Calculated properties

crystal; space group; system; method; remark; result; measured
MoMn2Al8; C2/m; -; PBE; -; atomic volume 14 Å³ per atom; -
MoReS2Se2; -; 2D slab; rSCAN; -; density of states within about 0.2 eV of the Fermi energy 0.454 states/eV per atom; -
tetragonal TlKMnF4; I4mm; -; PBEsol; -; electron effective mass 0.65 m_e; -
rhombohedral Lu4Ti3O12; R-3; -; r2SCAN; -; calculated minimum direct band gap 3.128 eV; -
ScNbGe4; F222; -; PBEsol; -; atomic volume 17 Å³ per atom; -
orthorhombic YAlO3; Imma; -; AM05; -; calculated band gap 4.3 eV; -
trigonal SnReSTe3; P3m1; at 2 GPa; r²SCAN+rVV10; -; density of states within about 0.2 eV of the Fermi energy 0.566 states/eV per atom; -
tetragonal Mg3Na2P2S; P4/mmm; -; optB86b-vdW; doubtful: it includes the strain energy of another functional's geometry; ΔEf -0.6 eV per atom; -
PbSi5C6; P31m; -; GFN1-xTB (tight binding); -; "c13 75.23 GPa; c33 423.3 GPa; c44 93.87 GPa; Poisson's ratio (Voigt–Reuss–Hill average) 0.240; longitudinal acoustic velocity (polycrystalline average) 8.424 km/s; aggregate shear-wave velocity VS 4.929 km/s"; -
Ge7C; C2/m; +0.75% biaxial strain in the (001) plane; PBEsol; -; "lattice parameter a 12.64 angstrom; lattice parameter b 7.699 angstrom; cell length c 9.068 angstrom; mass density 5.386 g/cm³; mean NN distance 2.186 angstrom; shortest bond length from C to its first coordination sphere 2.042 angstrom"; -
HfWTi2O8; Pm; +1% biaxial strain in the (001) plane; PBEsol; -; "lattice parameter a 4.768 angstrom; lattice parameter b 3.023 angstrom; cell length c 9.311 angstrom; mass density 7.253 g/cm³; mean NN distance 1.969 angstrom; shortest bond length from Ti to its first coordination sphere 1.923 angstrom"; -
trigonal SrCd2As2; P-3m1; biaxial ε∥ = -2.4%, (0001) plane; HSE06@PBE; -; calculated band gap 1.0 eV; -
tetragonal ErNbS4; I-4m2; -; PBE; -; density of states within about 0.2 eV of the Fermi energy 3.226 states/eV per atom; -
β-tridymite SiO2; -; biaxial ε∥ = -1.6%, (10-10) plane; LDA; -; calculated minimum direct band gap 6.628 eV; unstrained SiO2 (P42/mnm): optical gap 8.75 eV (single crystal, 290 K, optical absorption threshold)
tetragonal GdCuInO4; I4mm; -; MACE-MPA-0 (machine-learned potential); without LO-TO splitting; maximum zone-center phonon frequency (no LO-TO splitting) 559 1/cm; -
alpha-Sn; Fd-3m; -; PBEsol; without LO-TO splitting; maximum zone-center phonon frequency (no LO-TO splitting) 181 1/cm; Sn (alpha (diamond cubic), Fd-3m): highest zone-centre phonon 196.7 cm⁻¹ (film, 300 K, Raman mapping)
cubic Sr2HfPbO6; Fm-3m; -; r2SCAN; doubtful; electron effective mass 0.34 m_e; -
tetragonal CdCuO2; P4/mmm; -; PBEsol; -; Debye temperature from elastic constants 341.4 K; -
orthorhombic ordered Cd0.5Zn0.5SnO2; Imm2; at 1.5 GPa; MACE-MPA-0+D3(BJ) (machine-learned potential); -; atomic volume 16 Å³ per atom; -
orthorhombic La2TiMnO7; Cmc21; -; PBE+U; -; atomic volume 13 Å³ per atom; -
hexagonal ZrMoN2; P-6m2; biaxial ε∥ = -1.5%, (0001) plane; r²SCAN+rVV10; -; density of states within about 0.2 eV of the Fermi energy 0.208 states/eV per atom; -
trigonal AlBNP; P3m1; -; LDA; without LO-TO splitting; maximum zone-center phonon frequency (no LO-TO splitting) 868 1/cm; -
monoclinic TaW6Mo; P2/m; biaxial ε∥ = +2%, (001) plane; PET-OMAD-S (machine-learned potential); -; "ΔE vs. the undeformed cell 16.12 meV atom⁻¹; average in-plane stress (σxx + σyy)/2 (tensile > 0) 8.057 GPa"; -
Zn7S4Se3; R3m; -; r2SCAN; -; ΔEf -0.9 eV per atom; -